DFT results

crystal  symmetry  case  experiment  functional  remark  result
tetragonal Ni₂MnSi  I4/mmm, No. 139  -  -  r²SCAN  -  max. atomic moment 3.54 μB; spontaneous magnetization 1.18 T; magnitude of the spin polarisation of the Fermi-level density of states 34 %; ferromagnetic stabilization energy relative to the lowest competing magnetic order 24 meV per magnetic atom
AgRhF4  Cmmm  -  -  r²SCAN  -  V/N 14.7 Å³/atom
triclinic Na₁₁HgMo₄F₂₂  P1̄, No. 2  -  -  r2SCAN+U  -  magnetic moment 0.00 μB per atom
Na2AuTl  Pnma  -  -  r²SCAN  -  ρ 7.58 g/cc; decomposition energy (negative if stable) -12 meV per atom; E_coh 2.18 eV per atom; DOS at the Fermi level 0.35 per eV per atom
EuBO3  Cm  -  EuBO3 (P-1): volume = 11.64 Å³/atom (diffraction)  the learned potential PET-OMATPES, at its own relaxed structure and not DFT's  -  mean atomic volume of the MLFF-optimized structure 11.31 Å³/atom; MLFF-predicted E_form after MLFF relaxation -2.964 eV per atom; energy relative to competing phases from a machine-learning potential at its own optimized geometries 72 meV per atom
monoclinic Cs₂Zn₃S₄  P2/c, No. 13  -  -  HSE  -  magnetic moment 0.00 μB per atom
tetragonal Cs₃Ca₂Br₄Cl₃  I4/mmm, No. 139  -  -  r2SCAN0  -  computed smallest direct gap 7.12 eV; ρ 3.32 g/cc; decomposition energy (negative if stable) 35 meV per atom
rhombohedral La₂SnCl₂  R3̄m, No. 166  -  -  HSE  -  computed smallest direct gap 0.76 eV
tetragonal Mn₂BeSi₃  P4mm, No. 99  -  -  r²SCAN  -  V/N 10.5 Å³/atom
orthorhombic Ca₂YF₇  Immm, No. 71  -  -  r²SCAN  -  shear modulus μ 48 GPa; modulus of elasticity in tension 124 GPa
monoclinic MnRhO₃  Cc, No. 9  -  -  r2SCAN+U  -  ρ 6.55 g/cc; decomposition energy (negative if stable) 18 meV per atom; DOS at the Fermi level 0.07 per eV per atom
monoclinic Li₂Ca₃Sb₄  P2₁/c, No. 14  -  -  r2SCAN+rVV10  -  magnetic moment 0.00 μB per atom
tetragonal SmAuBi₂  P4/nmm, No. 129  -  -  GGA-PBEsol  -  f → unoccupied band transition energy within Hubbard-I 6.2 eV
monoclinic Co₂AsO₆  C2/m, No. 12  -  -  r2SCAN+U  -  ρ 4.98 g/cc; decomposition energy (negative if stable) 88 meV per atom
In4AsP3  I-42m  -  -  r²SCAN  -  ρ 4.93 g/cc; decomposition energy (negative if stable) 3 meV per atom; E_coh 3.21 eV per atom
antifluorite K₂Se  -  start: r²SCAN  -  GW (G0W0@r2SCAN)  -  computed band-gap energy 4.10 eV
monoclinic BaAuBO₃  C2/m, No. 12  -  -  r²SCAN  -  heat of formation -2.20 eV per atom
rhombohedral CaW₂O₇  R3̄m, No. 166  -  -  GGA-PBE  -  V/N 25.6 Å³/atom
monoclinic Li₅CSe₂  C2/m, No. 12  -  -  HSE  -  computed smallest direct gap 3.59 eV
tetragonal Tl₂CdHfSe₄  I4̄2m, No. 121  -  -  r²SCAN  -  high-frequency dielectric constant ε∞ (r2SCAN) 7.91
NaBa2Fe3O7  R3  -  -  r²SCAN  -  max. atomic moment 3.54 μB; spontaneous magnetization 0.00 T; ferromagnetic stabilization energy relative to the lowest competing magnetic order -162 meV per magnetic atom
rhombohedral Na₃Lu₄AgO₈  R3̄m, No. 166  -  -  HSE  -  V/N 13.4 Å³/atom
BaLaCoO4  I4mm  -  -  r²SCAN  -  heat of formation -2.62 eV per atom
Eu2Bi2S5  P-3m1  -  -  r2SCAN+D3  -  V/N 25.8 Å³/atom
trigonal KLiGeF₆  P312, No. 149  -  -  r²SCAN  -  magnetic moment 0.00 μB per atom
monoclinic ScVCl₆  C2/c, No. 15  -  -  r2SCAN+U+rVV10  -  ρ 2.63 g/cc; decomposition energy (negative if stable) 8 meV per atom
K3Mo2Cl9  P63/m  -  -  r2SCAN+U+rVV10  -  ρ 2.81 g/cc; decomposition energy (negative if stable) 16 meV per atom
rhombohedral KUS₂  R3̄m, No. 166  -  -  r2SCAN+rVV10  the magnetic order is undecided  magnetic moment 0.75 μB per atom
tetragonal Be₅P₄N₁₀  P4̄, No. 81  -  -  GGA-PBE  -  V/N 8.3 Å³/atom
hexagonal MnPdSi  P6̄2m, No. 189  -  -  r²SCAN  -  V/N 14.3 Å³/atom
Cs2Ga2Te3Se  Imm2  -  -  r²SCAN  -  computed band-gap energy 1.47 eV
Cr3IrO6F2  Cmmm  transition: Curie  -  PBE force theorem, Monte Carlo  -  magnetic ordering temperature TC (force theorem) 144 K